First-principles data

Formula, Symmetry, System, Theory, Average volume per atom [Å3/atom], measured
NiBaSe2O8, "R-3, #148", -, MS0, 13.8, -
ScHf2TiC4 (scandium hafnium titanium carbide), "P2/m, #10", -, BEEF-vdW, 12.0, -
CaPd3B, Pm-3m, -, r2SCAN, 15.7, -
SnHf2SSe5, "Cm, #8", -, r2SCAN+D3(BJ), 25.4, -
Pt2FeSi, Fmmm, -, r2SCAN, 13.9, -
Co-Pd-Fe compound Co3Pd2Fe3, "P3m1, #156", -, r2SCAN+rVV10, 12.5, -
Zn2MgCd3Se5Te, "Cm, #8", -, PBEsol, 26.8, -
MgLa2ZrO6 (magnesium lanthanum zirconium oxide), "R-3, #148", +0.5% biaxial strain in the (0001) plane, r2SCAN+rVV10, 13.1, -
Ca2AgCuS2F2, P-4m2, -, AM05, 15.7, -
Mg2Y3Al, P-3m1, -, WC, 25.0, -
Ca3HfTiO7 (calcium hafnium titanium oxide), "I4mm, #107", at 12 GPa, PBEsol, 12.0, -
C6H6N2O5, "P21/c, #14", at 1 GPa, rVV10, 9.3, "C6H6N2O5 (P21/c) at ambient pressure: volume = 10.14 Å³/atom (150 K, diffraction)"
ScCoF6 (scandium cobalt fluoride), "R-3, #148", -, r2SCAN, 13.2, -
ZrSi4C5, R3m, -, r2SCAN, 11.5, -
AlGa3N4 (aluminum gallium nitride), "Pmm2, #25", -, PBEsol, 11.1, -
Ir-Ag-Cu-Al compound IrAg2CuAl4, "P3m1, #156", +1.5% biaxial strain in the (0001) plane, r2SCAN, 16.0, -
Ti6O (titanium oxide), "P-31m, #162", +1% uniaxial strain along [0001], CHGNet 0.3.0 (machine-learned potential), 15.5, unstrained Ti6O (P-31m): volume = 15.43 Å³/atom (diffraction)
BaRhWO6 (barium rhodium tungsten oxide), "P312, #149", -, PBEsol, 14.9, -
HfLaSbO6, "P312, #149", -1% biaxial strain in the (11-20) plane, SevenNet-0 (machine-learned potential), 14.5, -
Al2Ga2NSb3, "Cm, #8", -, r2SCAN, 23.2, -
Nb-Cu compound Nb5Cu3, "P4/mmm, #123", -, PBEsol, 15.3, -
In-Sn compound InSn2, "I4/mmm, #139", -, r2SCAN, 27.1, -
KZn4As3 (potassium zinc arsenide), "P4/mmm, #123", -, PBEsol, 21.1, -
SrAuAl2Ge (strontium gold aluminum germanide), "I4mm, #107", at 1 GPa, PBEsol, 20.3, -